TiTaCN in R3m, (11-20)-oriented surface, film thickness 6.1 Å / optB88-vdW / workfunction 4.09 eV
Sc2Pd3PtZn3 in Cm / PET-OMat-S (machine-learned potential) / E_f -0.76 eV atom⁻¹
D019 WCo3 in P6_3/mmc / LAK / electronic density of states near the Fermi level (within about 0.4 eV) 0.562 states/eV per atom / spin polarisation of the electronic states near the Fermi level -4.42 % / maximum atom-resolved spin moment 0.938 Bohr magnetons
Cr3MnO8 in Cm / r2SCAN / a 11.83 Å / cell length b 3.742 Å / cell length c 6.167 Å / volumetric mass density 4.328 g/cm³ / average nearest-neighbor distance ⟨dNN⟩ 1.818 Å / angle between the a and c axes of the conventional cell 107.7 deg
HfTaN in P4/nmm / r2SCAN+SOC / electronic density of states near the Fermi level (within about 0.4 eV) 0.412 states/eV per atom
rock salt KBr, (001)-oriented surface, film thickness 9.8 Å / PBEsol / specific surface energy 0.12 J/m2
Nb5Fe4Si4 in I4/m, neutral antisite Fe on the Nb sublattice (12-fold site), 26 atoms per supercell, pure elements as reference / TM (remark: doubtful: it includes the strain energy of another functional's geometry) / defect formation energy 1.85 eV
Ba2MgB2S6 in C2/m, (100)-oriented surface, film thickness 9.9 Å / HISS+SOC (remark: doubtful: it includes the strain energy of another functional's geometry) / specific surface energy 0.43 J/m2
Ag5Al6 in C2/m, (100)-oriented surface, film thickness 9.3 Å / r2SCAN / specific surface energy 0.90 J/m2
Ba2LaRuS6 in Fm-3m / HSE06 (remark: not the ground state) / electronic density of states near the Fermi level (within about 0.4 eV) 0.253 states/eV per atom / spin polarisation of the electronic states near the Fermi level -79.97 % / maximum atom-resolved spin moment 1.803 Bohr magnetons
RhPt3In in Cmcm / r2SCAN / electronic density of states near the Fermi level (within about 0.2 eV) 0.917 states/eV per atom
CoAuAgSn2 in P3m1 / vdW-DF2 / net magnetic moment μ 0.02 μ_B/atom
L11 PtCu, Sn incorporated on the Pt sublattice, x_Sn = 12.5% / r2SCAN / electronic density of states near the Fermi level (within about 0.4 eV) 0.360 states/eV per atom
ordered Si0.5Ge0.5C in Cm / r2SCAN / E_mix (ref. SiC and GeC, both P63mc) 6.423 meV atom⁻¹
keatite (SiO2) in P43212, Cr substituting for Si (site 1 of 2), 1 in 12 / LDA / total magnetization of the cell 2.001 Bohr magnetons / maximum atom-resolved spin moment 1.699 Bohr magnetons
MgZnSe2 in I-42d / HSE06 / a 5.832 Å / cell length c 11.60 Å / volumetric mass density 4.167 g/cm³ / average nearest-neighbor distance ⟨dNN⟩ 2.499 Å / minimum atomic pair distance r_min 2.476 Å
Mg2FeH6 in Fm-3m, neutral Fe vacancy, 36-atom cell / PBEsol0 (remark: doubtful: the k-mesh, or the interpolation on it, may be too coarse) / total magnetization of the cell 0.500 Bohr magnetons / maximum atom-resolved spin moment 0.034 Bohr magnetons
ordered Hf0.75Ti0.25Bi in Pmmn / LDA / electronic density of states near the Fermi level (within about 0.4 eV) 0.820 states/eV per atom
tetragonal HfO2 / PET-OMat-S+D3(BJ) (machine-learned potential) / V/N 11.0 Å^3/atom; vs measured: HfO2 (P21/c): volume 11.53 Å³/atom (diffraction)
Ca5Ir3O12 in P-62m, Mg incorporated on the Ca sublattice (7-fold site), site fraction 1/10 / HSE06 / electronic density of states near the Fermi level (within about 0.4 eV) 0.298 states/eV per atom
Hf6In2S in Fm-3m, (111)-oriented surface, film thickness 15.8 Å / HISS / workfunction 4.04 eV
AgCu2PS4 in Pmn2_1, Co incorporated on the P sublattice, site fraction 1/4 / r2SCAN / a 7.611 Å / cell length b 6.274 Å / cell length c 6.168 Å / ⟨dNN⟩ (dopant site, 4-fold coordination) 2.103 Å / change in average atomic volume -0.314 %
Au8Zn2Sn in C2/m, (110) surface, 7.7 Å film / optB88-vdW / computed electronic band gap 0.00 eV
Nb4B2SnAs in P-6m2, Ta incorporated on the Nb sublattice (site 1 of 2), site fraction 1/16 / LDA / electronic density of states near the Fermi level (within about 0.4 eV) 0.361 states/eV per atom
Pu2Pt2In in P4/mbm, (100)-oriented surface, film thickness 7.6 Å / r2SCAN (remark: not the ground state; doubtful: it includes the strain energy of another functional's geometry) / specific surface energy 1.29 J/m2
Zr6VGa2 in P-62m / PBEsol / E_f -0.28 eV atom⁻¹
Nb2Ru2Au in P4/mbm, neutral antisite Nb on the Au sublattice, 30 atoms per supercell / HSE06 / electronic density of states near the Fermi level (within about 0.4 eV) 0.517 states/eV per atom
Y2CrMnO6 in P21/c, (010) surface, 8.5 Å film / r2SCAN (remark: not the ground state) / specific surface energy 1.36 J/m2
Mg4RhGa in I4/mcm / AM05 / electronic density of states near the Fermi level (within about 0.4 eV) 0.376 states/eV per atom
MgGdIn in P-62m, neutral interstitial Ar atom, 27 atoms per supercell / PBEsol / maximum host-atom displacement Δr_max 0.608 Å
Zr2Si in I4/mcm, Mg incorporated on the Zr sublattice, site fraction 1/16 / vdW-DF3-opt2 / electronic density of states near the Fermi level (within about 0.4 eV) 0.683 states/eV per atom
BaCuBiSe3 in P-1, Co incorporated on the Cu sublattice, site fraction 1/6 / DD-r2SCANH / computed widest gap in the density of states around EF 1.206 eV / computed electronic gap between occupied and empty levels 1.206 eV / total magnetization of the cell 2 Bohr magnetons / maximum atom-resolved spin moment 1.926 Bohr magnetons